Calculated properties

crystal & space group & method & remark & cell volume per atom [Å^3/atom] & measured \\
\hline
Nb3Se5Cl7 & P21/m & revPBE & it relaxed far from the starting structure & 45.3 & volume = 24.81 Å³/atom (diffraction) \\
geikielite (magnesium titanate) & R-3, #148 & BEEF-vdW & - & 10.6 & volume = 10.25 Å³/atom (diffraction) \\
kagome Sn2Fe3 & R-3m, #166 & BLYP & - & 17.4 & - \\
CrB & Cmcm & optB86b-vdW & - & 8.3 & volume = 8.55 Å³/atom (diffraction) \\
rocksalt calcium sulfide & - & PET-OMATPES (a learned potential that was trained on r2SCAN), at its own relaxed structure and not DFT's & - & 23.2 & volume = 23.03 Å³/atom (diffraction) \\
Ba3Gd2P4S16 & Pbcn & RPBE & - & 28.0 & volume = 24.87 Å³/atom (293 K, diffraction) \\
Cs2AgBiCl6 double perovskite & Fm-3m & r²SCAN & - & 31.6 & volume = 31.43 Å³/atom (293 K, diffraction) \\
KAl3(SO4)2(OH)6 & R-3m & vdW-DF2 & - & 9.9 & volume = 9.42 Å³/atom (diffraction) \\
orthorhombic SiP & Cmc21 & MS2 & - & 22.4 & volume = 20.64 Å³/atom (293 K, diffraction) \\
Cr5Ge3 & I4/mcm, #140 & RPBE & - & 13.7 & - \\
lanthanum oxysulfate & C2/c, #15 & MS2 & - & 13.6 & - \\
full-Heusler VRu2Si & - & vdW-DF-cx & - & 12.7 & - \\
rocksalt hafnium nitride & - & r2SCAN+rVV10 & - & 11.5 & volume = 11.53 Å³/atom (diffraction) \\
Sc5Si3 & P6_3/mcm, #193 & PET-MAD (a learned potential that was trained on r2SCAN), at its own relaxed structure and not DFT's & - & 19.6 & - \\
o-lithium borohydride & - & SCAN & - & 8.5 & - \\
Ni2NbSn & Fm-3m & LDA & - & 13.9 & volume = 14.74 Å³/atom (diffraction) \\
EuCdGeSe4 & Ama2 & optB88-vdW & - & 27.4 & - \\
barium zinc tungstate & Fm-3m, #225 & revPBE+D3 & - & 13.5 & volume = 13.37 Å³/atom (diffraction) \\
rutile MnF2 & P42/mnm & revPBE+D3 & D3 may have made this false & 13.4 & volume = 13.11 Å³/atom (diffraction) \\
full-Heusler MnRu2Ge & - & AM05 & - & 13.0 & - \\
BaHo2CuO5 & Pnma & r2SCAN+D4 & - & 13.4 & volume = 13.67 Å³/atom (diffraction) \\
tantalum nickel sulfide & Cmcm, #63 & r2SCANh & - & 20.8 & - \\
cesium bismuth telluride & C2/m, #12 & AM05 & - & 36.9 & volume = 36.49 Å³/atom (293 K, diffraction) \\
Ba(IO3)2·H2O & C2/c & HSE06+D3 & - & 14.5 & volume = 14.91 Å³/atom (diffraction) \\
HgGdCsSe3 & Cmcm, #63 & r2SCAN+D3 & - & 31.4 & volume = 31.44 Å³/atom (153 K, diffraction) \\
Sn4Ni3 & C2/m, #12 & PBE0 & - & 17.5 & volume = 17.86 Å³/atom (diffraction) \\
Pt2Pr & Fd-3m, #227 & HSE06 & - & 19.6 & volume = 19.09 Å³/atom (diffraction) \\
L21 SnMnNi2 & - & r2SCAN+D3 & - & 13.4 & volume = 13.85 Å³/atom (diffraction) \\
CsSc(SeO3)2 & Pnma & B3LYP & it relaxed far from the starting structure & 18.7 & volume = 17.12 Å³/atom (298 K, diffraction) \\
trigonal lithium niobate & - & r2SCAN+D4 & - & 10.5 & volume = 10.63 Å³/atom (293 K, diffraction) \\
Ba3Sr2Ti5O15 & C2/m & HSE06+D3 & - & 12.0 & - \\
strontium germanate & Pm-3m, #221 & vdW-DF-cx & - & 11.1 & SrGeO3 (C2/c): volume = 15.91 Å³/atom (293 K, diffraction) \\